AgBrINa (R3m) by PBE+D3(BJ) => electron effective mass m* 0.24 mₑ
ordered PbS$_{0.2}$Se$_{0.8}$ (Immm), +2.4% uniaxial strain along [001] by r2SCAN => electron effective mass m* 0.16 mₑ
AlHf$_2$KO$_6$ (Amm2) by LDA => electron effective mass m* 0.57 mₑ
N$_8$Si$_3$Zr$_3$ (P$\bar{6}$) by PBEsol => electron effective mass m* 0.46 mₑ
NbRb$_3$Te$_4$ (I$\bar{4}$2m) by PBEsol => electron effective mass m* 1.06 mₑ
FeNaO$_2$ (P4$_1$2$_1$2) by PBEsol => electron effective mass m* 3.27 mₑ
beta-BiI, +4.5% biaxial strain in the (001) plane, other dimensions held by revPBE+D3 => electron effective mass m* 0.23 mₑ; vs measured: BiI (C2/m): electron mass = 0.15 m_e (2.6e+18 carriers per cm³, in the basal plane, Shubnikov-de Haas cyclotron mass)
Na$_2$O$_3$S$_3$Ta$_2$ (R3) by r2SCAN (remark: doubtful) => electron effective mass m* 0.82 mₑ
BaCs$_2$I$_6$Sn (P4/m) by PBEsol => electron effective mass m* 0.26 mₑ
ordered Pb$_4$CdS$_{2.5}$Te$_{2.5}$ (Cm) by r2SCAN => electron effective mass m* 0.28 mₑ
O$_6$PbSr$_2$Zr (Fm$\bar{3}$m) by PBEsol => electron effective mass m* 0.38 mₑ
CGa$_2$S (P3m1) by PBEsol (remark: doubtful) => electron effective mass m* 0.38 mₑ
ordered ZnSe$_{0.5}$Te$_{0.5}$ (P3m1) by PBE => electron effective mass m* 0.08 mₑ
CO$_2$ (C2/c) by PBEsol+D3 => electron effective mass m* 0.95 mₑ
Ag$_2$Br$_6$Se (Fm$\bar{3}$m) by PBE => electron effective mass m* 0.25 mₑ
ordered Ga$_{1.5}$Al$_{0.5}$O$_3$ (Cm), +3% uniaxial strain along [001] by PBE => electron effective mass m* 0.27 mₑ
ordered Hg$_{0.2}$Zn$_{0.8}$S (R3m), +1.2% shear strain between [0001] and [11-20] by PBEsol => electron effective mass m* 0.13 mₑ
Zn2GeSiN4 (P21), +1.5% biaxial strain in the (001) plane by PBEsol => electron effective mass m* 0.25 mₑ
AlGaLaO$_6$Y (R3), +1.5% biaxial strain in the (0001) plane by PBE => electron effective mass m* 0.54 mₑ
Zr2SiGeO8 (Pmmm), -1.5% biaxial strain in the (010) plane, other dimensions held by PBEsol => electron effective mass m* 0.52 mₑ
F$_3$HK$_4$ (P4/mmm) by PBEsol => electron effective mass m* 0.64 mₑ
CNa$_2$O$_3$ (C2/m) by PBE => electron effective mass m* 0.61 mₑ
O$_6$PbSrTiZr (Pmm2), +1.5% uniaxial strain along [001] by PBE (remark: doubtful) => electron effective mass m* 0.85 mₑ
ordered Ge$_{0.25}$Si$_{0.75}$C (P3m1), at 10 GPa by revPBE => electron effective mass m* 0.48 mₑ